orthorhombic Ca$_{2}$BeMnO$_{5}$ [Cmc2$_{1}$, orthorhombic] / HSE06 hybrid DFT / theoretical min. direct gap 3.35 eV
rhombohedral Li$_{2}$NpMoO$_{6}$ [R3, rhombohedral] / HSE06 hybrid DFT / theoretical min. direct gap 2.41 eV
monoclinic LiBC$_{2}$O$_{4}$F$_{2}$·2H$_{2}$O [P2$_{1}$/c, monoclinic] / HSE06 hybrid DFT / theoretical min. direct gap 5.14 eV / theoretical band gap with SOC 5.14 eV
rhombohedral Cs$_{3}$ZnMn$_{2}$Cl$_{9}$ [R3m, rhombohedral] / HSE06 hybrid DFT / theoretical min. direct gap 4.58 eV
ZrCuSiAs-type LaMnAsO / HSE06 hybrid DFT / theoretical min. direct gap 1.77 eV; vs expt.: band gap 1.07 eV (tetragonal, ceramic, DC resistivity)
monoclinic Rb$_{2}$YBiSe$_{4}$ [P2/m, monoclinic] / r2SCAN+rVV10 / theoretical min. direct gap 2.26 eV / theoretical band gap with SOC 1.66 eV
triclinic C$_{16}$H$_{10}$Br$_{2}$F$_{4}$N$_{6}$O$_{2}$ [P$\bar{1}$, triclinic] / HSE06 hybrid DFT / theoretical min. direct gap 4.11 eV / theoretical band gap with SOC 3.97 eV
monoclinic NaSmP$_{4}$O$_{12}$ [P2$_{1}$/c, monoclinic] / HSE06 hybrid DFT (remark: 4f levels left out) / theoretical min. direct gap 7.70 eV
C32H26Mn2N4O10 [P-1] / HSE06 hybrid DFT / theoretical min. direct gap 2.64 eV
monoclinic C$_{4}$H$_{5}$LiO$_{6}$ [P2$_{1}$, monoclinic] / HSE06 hybrid DFT / theoretical min. direct gap 6.38 eV / theoretical band gap with SOC 6.32 eV
monoclinic C$_{9}$H$_{13}$NO$_{4}$ [Cc, monoclinic] / HSE06 hybrid DFT / theoretical min. direct gap 4.57 eV / theoretical band gap with SOC 4.32 eV
rhombohedral CsAcSe$_{2}$ [R$\bar{3}$m, rhombohedral] / HSE06 hybrid DFT / theoretical min. direct gap 3.39 eV / theoretical band gap with SOC 3.01 eV / theoretical spin-orbit-corrected direct band-gap energy 3.15 eV
triclinic C$_{22}$H$_{44}$N$_{2}$O$_{4}$ [P$\bar{1}$, triclinic] / HSE06 hybrid DFT / theoretical min. direct gap 6.84 eV / theoretical band gap with SOC 6.84 eV
monoclinic Na$_{2}$ZrGeTe$_{4}$ [P2/m, monoclinic] / HSE06 hybrid DFT / theoretical min. direct gap 0.71 eV / theoretical band gap with SOC 0.46 eV / theoretical spin-orbit-corrected direct band-gap energy 0.62 eV
LiZnInF6 [P42nm] / HSE06 hybrid DFT / theoretical min. direct gap 6.81 eV / theoretical band gap with SOC 6.53 eV
rhombohedral TlNdSe$_{2}$ [R$\bar{3}$m, rhombohedral] / HSE06 hybrid DFT (remark: 4f levels left out) / theoretical min. direct gap 2.44 eV / theoretical band gap with SOC 1.61 eV / theoretical spin-orbit-corrected direct band-gap energy 2.28 eV